Calculated properties

[PET-OMat-S (machine-learned potential)] AsHfMg (space group Fmmm): average volume per atom = 20 Å^3/atom
[r2SCAN] In₃Sc₁₂Sn (space group P4/mmm): cell length a = 4.523 Å, unit-cell edge length c = 18.07 Å
[optB88-vdW] NaBC (space group P63/mmc), (11-20) surface, 8.4 Å film: conduction band minimum below the vacuum level = 1.6 eV
[PBEsol] SrGa2Al (space group Pnma): average volume per atom = 22 Å^3/atom
[HSE06] (110)-oriented NaCl-type AmP surface, 6.0 Å slab: WF = 3.3 eV
[r2SCAN] Sb₅ScY₄ (space group I4/m): near-Fermi-level density of states (DOS, window half-width ≈ 0.2 eV) = 0.121 states/eV per atom
[r2SCAN+rVV10] ordered Cd₀.₇₅Zn₀.₂₅S (space group P3m1), manganese atom occupying a zinc lattice site (site 1 of 2), 1-in-6 replacement (remark: doubtful: it includes the strain energy of another functional's geometry): substitution energy E_sub = -0.4 eV
[PBEsol] CrNi₆Rh (space group P-6m2), palladium atom occupying a nickel lattice site (site 1 of 2), 1-in-18 replacement: cell length a = 5.010 Å, unit-cell edge length c = 4.098 Å, mean distance between the dopant and its 12 nearest neighbours = 2.552 Å, relative variation of the volume per atom = 1.863 %
[MACE-MPA-0 (machine-learned potential)] CaO₅Se₂ (space group C2/c) (remark: without LO-TO splitting): highest Γ-point phonon frequency = 828 1/cm
[HSE06] Sr3RhN3 (space group P63/m), neutral Rh vacancy, 28-atom cell, from the pure elements (remark: doubtful: it includes the strain energy of another functional's geometry): formation enthalpy = 4.9 eV
[r2SCAN] Ag₃AuSe₂ (space group R32), cadmium atom occupying a silver lattice site, 1-in-12 replacement: substitution energy E_sub = 0.1 eV
[r2SCAN+D3(BJ)] Mo₂S₅Se₅W₃ (space group Cm), two-dimensional structure, 1L nanosheet: conduction-band effective mass = 0.41 m0
[BEEF-vdW] AlGa₂Ni₆Y₆ (space group Immm) (remark: doubtful: it includes the strain energy of another functional's geometry): mixing energy relative to Y₂Ni₂Ga and Y₂Ni₂Al in the Immm structure = -0.434 meV/atom
[r2SCAN] Ba₃O₈P₂ (space group R-3m), scandium atom occupying a barium lattice site (6-fold site), x_Sc = 8.33% (remark: doubtful: the cells may differ in a second way, such as a distortion that only some of them made, so their differences needn't come from the stated change): maximum site-projected spin moment = 0.734 μ_B
[r2SCAN] BaSc4Al5 (space group P4/mmm), (110) surface, 9.8 Å film: E_surf = 1.0 J m⁻²
[rMS-RPBEl] (100)-oriented AgLa₂Sn₂ surface (space group P4/mbm), 7.6 Å slab (remark: doubtful: it includes the strain energy of another functional's geometry): E_surf = 0.8 J m⁻²
[PBEsol] AlC₂Fe₂GaLa₄ (space group I4/mmm): near-Fermi-level density of states (DOS, window half-width ≈ 0.4 eV) = 0.723 states/eV per atom, spin polarisation in the vicinity of the Fermi level = -2.83 %, Voigt–Reuss–Hill shear modulus = 41.71 GPa, polycrystalline Young's modulus (Hill) = 108.4 GPa, maximum zone-centre vibrational frequency of the computational cell = 736.0 1/cm, maximum site-projected spin moment = 0.519 μ_B
[HSE06] BLaNRh (space group P4/nmm): near-Fermi-level density of states (DOS, window half-width ≈ 0.4 eV) = 0.137 states/eV per atom
[MACE-MPA-0 (machine-learned potential)] (110)-oriented AlCo₃ surface (space group Fm-3m), 7.9 Å slab: E_surf = 2.0 J m⁻²
[LDA] (110)-oriented B₆Y surface (space group Pm-3m), 5.8 Å slab (remark: doubtful: it includes the strain energy of another functional's geometry): E_surf = 3.2 J m⁻²
[HSE06] Al₅N₆Y (space group P2/m): calculated bandgap = 3.1 eV
[r2SCAN] GdIS, bismuth atom occupying a sulfur lattice site in a sheet, 1-in-12 replacement (remark: doubtful: the run may have ended in a false, metastable or unconverged electronic or spin state): net spin magnetisation per cell = 85 μ_B
[PBEsol] AsMnRu₂ (space group Fm-3m), gold atom occupying a ruthenium lattice site, 1-in-16 replacement: cell length a = 5.991 Å, mean distance between the dopant and its 8 nearest neighbours = 2.636 Å, relative variation of the volume per atom = 1.648 %
[AM05] CoCuO₄Pd₂ (space group P2/m) (remark: doubtful: the smearing may have much effect on the result): magnetic moment per atom = 0.0 μ_B/atom
[LDA] (11-20)-oriented AsBaO₆Sb surface (space group P312), 10.3 Å slab: conduction band minimum below the vacuum level = 4.4 eV
[BEEF-vdW] Ga₂Mg₄N (space group I4₁/amd), neutral interstitial nitrogen, pure-element reservoirs, 28-atom supercell (remark: doubtful: it includes the strain energy of another functional's geometry): formation enthalpy = -0.1 eV
[r2SCAN] Co₃NiTi₂ (space group R-3m), zirconium atom occupying a titanium lattice site, 1-in-8 replacement (remark: doubtful: the cells may be in different spin or electronic states, so their differences needn't come from the stated change): cell length a = 4.683 Å, unit-cell edge length c = 12.01 Å, mean distance between the dopant and its 16 nearest neighbours = 2.859 Å, relative variation of the volume per atom = 6.004 %
[MS0] (101)-oriented ordered Rb₂S₀.₅Se₀.₅ surface (space group P4/mmm), 13.5 Å slab: ionization potential = 3.0 eV
[PET-OMat-S (machine-learned potential)] NbS (space group P-3m1), Au substituting for Nb, 1 in 18: substitution energy E_sub = 2.7 eV
[HSE06] In₄MnRh₅ (space group P4/mmm) (remark: doubtful: it includes the strain energy of another functional's geometry): formation energy from the elements = -0.7 eV per atom
[r2SCAN+rVV10] Se₃Zr (space group P2₁/m): cell length a = 5.440 Å, cell parameter along the b axis = 3.763 Å, unit-cell edge length c = 9.487 Å [experiment: a = 5.415, b = 3.753 Å (monoclinic quasi-1D Se3Zr, 300 K, powder XRD, on the paper's own axes)]
[rev-vdW-DF2] Ga₃Rh₂Ru (space group P-3m1), gold atom occupying a ruthenium lattice site, x_Au = 25%: near-Fermi-level density of states (DOS, window half-width ≈ 0.4 eV) = 0.340 states/eV per atom